Crystal  Symmetry  Case  experiment  Theory  Theoretical maximum gap around the Fermi energy [eV]  Theoretical energy gap between occupied and unoccupied states [eV]
Na2LiN3O6  No. 8  neutral Na vacancy, 24-atom cell  -  RPBE  1.488  0.229
Zn2SSe  No. 156  Cl substituting for Se (site 3 of 3), 16.7% Cl  -  DFT-PBE  0.394  0.000
ZrSiC2  R3m  -  -  DFT-PBEsol  0.937  0.937
MgZnO2  R-3m  -  Mg0.5Zn0.5O (alloy): band gap = 4.5 eV (film)  DFT-PBE  2.064  2.064
Sr2NiMoO6  No. 87  -  Sr2NiMoO6 (I4/m): band gap = 2.1 eV (nanostructure, optical absorption)  mBJ  2.257  2.257
OsSb2  No. 58  Si substituting for Sb, 1 in 16  undoped OsSb2 (Pnnm): band gap = 0.21 eV (powder, 298 K, diffuse reflectance)  mBJ  0.369  0.000
WSSe  No. 156  -  WSSe (P3m1): optical gap = 1.89 eV (film, 1 layer, 4 K, reflectance contrast and photoluminescence)  HSE06@PBE  1.282  1.282
WMoSe2Te2  P3m1  -  -  HSE06@PBE  1.135  1.135
Hf3TiS8  No. 10  neutral S vacancy (site 2 of 3), 24-atom cell  -  rev-vdW-DF2  1.020  0.000
matlockite-type BaFCl  P4/nmm  -  -  HSE06@PBE  6.863  6.863
ScAlN2  No. 123  neutral Sc vacancy, 32-atom cell  -  DFT-PBEsol  1.419  0.000
SiC  No. 36  P substituting for C (site 1 of 2), under +2% of biaxial strain in the (11-20) plane, 1 in 16  undoped SiC (21R): band gap = 2.85 eV (4 K, indirect, exciton energy gap (exciton binding energy not added))  DFT-PBEsol  0.996  0.000
W2Mo2S7Te  No. 8  -  -  DFT-PBE  0.827  0.827
ilmenite-type LiNbO3  No. 148  F substituting for O, 1 in 24  undoped LiNbO3 (R3c): optical gap = 3.85 eV (single crystal, congruent composition, absorption edge at 322 nm)  DFT-PBEsol  3.254  0.269
Al4As3Sb  Cm  Ga substituting for Al (site 4 of 4), under +1.2% of biaxial strain in the (10-10) plane (on the ordered crystal's own axes), 1 in 16  -  HSE06@PBE  0.931  0.931
Sb2STe2  No. 160  neutral Sb vacancy (3-fold site), 35-atom cell  -  vdW-DF-cx  0.588  0.000